Simulation summary

When GaAlB2N4 (space group Cm) (ε_[001] = -3%, uniaxial) is calculated with PBEsol, the static dielectric constant is 10.4.
We ran PBEsol on RbMgF3 (space group Pm-3m) (on the lattice of CsMgF3) and found that its static dielectric constant is 7.9.
We ran PBEsol on InAlO3 (space group R3m) (-3% (11-20) biaxial strain) and found that its static dielectric constant is 9.9.
We ran r²SCAN+D4 on Mg2ZnO3 (space group P-3m1) and found that its static dielectric constant is 13.2.
We ran PBEsol on WN2 (space group P-6m2) (-1% uniaxial strain along [1-100]) and found that its static dielectric constant is 13.7.
When hafnium titanate (space group I4_1/amd) (in the HfSiO4 lattice) is calculated with PBEsol, the static dielectric constant is 25.5. When unstrained HfTiO4 (phase not stated) is measured, the static permittivity is 34.6 (ceramic, furnace-cooled (low) form).
We ran PBE+D3(BJ) on B2 rubidium bromide (in the CsBr lattice) and found that its static dielectric constant is 13.9. In experiments on unstrained RbBr (NaCl structure, Fm-3m), the static permittivity is 4.9 (298 K).
When Mg4SeTe3 (space group P3m1) is calculated with PBE, the static dielectric constant is 8.1.
When HfSnN2F2 (space group P-4m2) is calculated with PBEsol, the static dielectric constant is 33.3.
When boron nitride (space group F-43m) is calculated with LDA, the static dielectric constant is 6.7. Experiment gives BN (F-43m) a static permittivity of 7.1 (zincblende).
When MgIn2HfO6 (space group P-3m1) (+2.25% uniaxial strain along [11-20], other dimensions held) is calculated with PBEsol, the static dielectric constant is 21.3.
We ran r2SCAN on GeSiO4 (space group Cmmm) (ε_[100] = -1.2%, uniaxial) and found that its static dielectric constant is 11.6.
When YGaAl2N4 (space group Pm) (in the InGaAl2N4 lattice) is calculated with PBEsol, the static dielectric constant is 10.5.
When Mg4TiN4 (space group P-43m) is calculated with PBEsol, the static dielectric constant is 14.6.
We ran PBE on lithium bromide (space group P6_3/mmc) (biaxially strained by -3% in the (10-10) plane, cell otherwise fixed) and found that its static dielectric constant is 10.8. As measured, unstrained LiBr (Fm-3m) has a static permittivity of 13.23 (290 K).
We ran PBE on zinc telluride (+0.5% (001) biaxial strain) (remark: doubtful) and found that its static dielectric constant is 12.2. As measured, unstrained ZnTe (zincblende, F-43m) has a static permittivity of 10.1 (single crystal, clamped).
We ran PBEsol on NaMgAs (space group P4/nmm) (-1.5% (001) biaxial strain) (remark: doubtful) and found that its static dielectric constant is 16.3.
When hafnium zirconate (space group Cmmm) (ε_[100] = +2%, uniaxial) is calculated with PBEsol, the static dielectric constant is 32.7. Experimentally, Hf0.5Zr0.5O2 (alloy, mixed orthorhombic/tetragonal) has a static permittivity of 36 (298 K, 10 nm ALD film, oxygen-rich (10 s ozone dose), 1 kHz, zero bias, small-signal capacitance).
When Sc4InN5 (space group C2/m) is calculated with r²SCAN+D3(BJ)-ATM, the static dielectric constant is 41.3.
When Ga2AlPAs2 (space group Imm2) (biaxially strained by +1% in the (001) plane, cell otherwise fixed) is calculated with PBE (remark: doubtful), the static dielectric constant is 14.2.
We ran LDA on alpha-quartz germanium(IV) oxide (space group P3_121) and found that its static dielectric constant is 6.5. As measured, GeO2 (P42/mnm) has a static permittivity of 14.5 (single crystal, in the basal plane, infrared reflectance).
When ScInN2 (space group P3m1) (biaxially strained by +1.5% in the (0001) plane, cell otherwise fixed) is calculated with PBEsol, the static dielectric constant is 13.8.
When Cd2GeSiO6 (space group R3) (ε_[0001] = +2.4%, uniaxial) is calculated with PBEsol, the static dielectric constant is 14.0.
When ScAlN2 (space group P3m1) (ε_[11-20] = +2.4%, uniaxial) is calculated with PBE, the static dielectric constant is 12.2.
When aluminium antimonide (+1.5% (111) biaxial strain) is calculated with PBEsol (remark: doubtful), the static dielectric constant is 13.7. As measured, unstrained AlSb (F-43m) has a static permittivity of 11.2.
When cubic SrTiO3 (space group Pm-3m) (at 5 GPa) is calculated with PBEsol, the static dielectric constant is 395.0. In experiments on SrTiO3 (Pm-3m) at ambient pressure, the static permittivity is 300 (microwave).
When Be3CS (space group P3m1) (-1.2% biaxial strain in the (0001) plane) is calculated with PBE+D3(BJ), the static dielectric constant is 14.8.
When Tl3NbSe4 (space group I-43m) is calculated with PBE, the static dielectric constant is 22.0.
We ran PBE+D3(BJ) on ZrSSe (space group P3m1) (remark: doubtful) and found that its static dielectric constant is 43.7.
We ran PBE on LaSi2TaO8 (space group I-4m2) and found that its static dielectric constant is 16.9.
We ran r2SCAN on In2GaAlP4 (space group Cm) (-3% (001) biaxial strain) and found that its static dielectric constant is 11.3.
We ran RPBE on GaTaC2 (space group P63mc) and found that its static dielectric constant is 23.2.